Simulation summary

* ScInCrWO8 (P3m1, no. 156): SevenNet-l3i5 (machine-learned potential) mean atomic volume 18 Å³ per atom
* Hf2TiRh3 (P4/mmm, no. 123): r2SCAN mean atomic volume 16 Å³ per atom
* Sb2Se2S (Cm, no. 8): HSE06+D3 mean atomic volume 26 Å³ per atom
* MgYAl4 (Immm): PET-OMAD-S (machine-learned potential) mean atomic volume 19 Å³ per atom
* Cs2AgPbCl6 (Fm-3m, no. 225): LDA mean atomic volume 28 Å³ per atom
* Zn2SnGeAsSb3 (P1): PBEsol mean atomic volume 28 Å³ per atom
* CuAgZnGeSe4 (C2, no. 5): PBEsol mean atomic volume 23 Å³ per atom
* Ag4TeS5 (I4/m): PBEsol mean atomic volume 18 Å³ per atom
* Pd3In (Fmmm, no. 69): vdW-DF3-opt2 mean atomic volume 16 Å³ per atom
* Cs2NaVO4 (P2_1/m, no. 11): PET-OMAD-S (machine-learned potential) mean atomic volume 19 Å³ per atom [experiment: volume = 20.14 Å³/atom (diffraction)]
* TaW3Mo8 (Immm, no. 71): EAM (force field) mean atomic volume 16 Å³ per atom
* KHS (Pmc2_1, no. 26): PBEsol mean atomic volume 31 Å³ per atom
* AlSiO3 (P-31m): r2SCAN mean atomic volume 11 Å³ per atom
* Pd2Au3In8 (Cmmm): PET-OMat-S (machine-learned potential) mean atomic volume 23 Å³ per atom
* ZrCd (P4/nmm, no. 129): PBEsol mean atomic volume 21 Å³ per atom
* La2PdNi3As4 (P-4m2, no. 115): PBEsol mean atomic volume 17 Å³ per atom
* Pt2NiCu3 (I4_1/amd, no. 141): r2SCAN+rVV10 mean atomic volume 13 Å³ per atom
* NbRu2Al (P4/mmm, no. 123): r2SCAN mean atomic volume 15 Å³ per atom [experiment: NbRu2Al (Fm-3m): volume = 14.43 Å³/atom (diffraction)]
* AsPTe3 (C2/m, no. 12): PET-MAD-S 1.6+D3(BJ) (machine-learned potential) mean atomic volume 27 Å³ per atom
* TiNbRh6In4 (I4/mmm, no. 139): PBEsol mean atomic volume 16 Å³ per atom
* LaYCu4Si4 (Cmmm, no. 65): HSE06 mean atomic volume 16 Å³ per atom
* half-Heusler HfIrAs (F-43m): PET-OMat-S+D3(BJ) (machine-learned potential) mean atomic volume 19 Å³ per atom
* SbNbO4 (C2/c): PBEsol mean atomic volume 13 Å³ per atom [experiment: SbNbO4 (Pna21): volume = 13.47 Å³/atom (diffraction)]
* Ca2MgHg3O6 (C2/m): r2SCAN mean atomic volume 16 Å³ per atom
* chalcopyrite CuAlSe2 (I-42d, no. 122): PET-OMAD-S (machine-learned potential) mean atomic volume 21 Å³ per atom [experiment: volume = 21.54 Å³/atom (diffraction)]
* K2IrO4 (C2/m): SevenNet-0 (machine-learned potential) mean atomic volume 15 Å³ per atom
* MgIn2Se4 (I-42m, no. 121): HSE06 mean atomic volume 29 Å³ per atom
* AgTeCl2F4 (I4/mmm, no. 139): PBEsol mean atomic volume 23 Å³ per atom
* Zr3HfTi2Ge2P (Amm2, no. 38): PBEsol mean atomic volume 18 Å³ per atom
* SrCaPtAl (R3m, no. 160): PBEsol mean atomic volume 31 Å³ per atom
* Bi3As2Se2 (P-1, no. 2): PBEsol mean atomic volume 28 Å³ per atom
* Cs2SrSe2O8 (R-3m): HSE06 mean atomic volume 18 Å³ per atom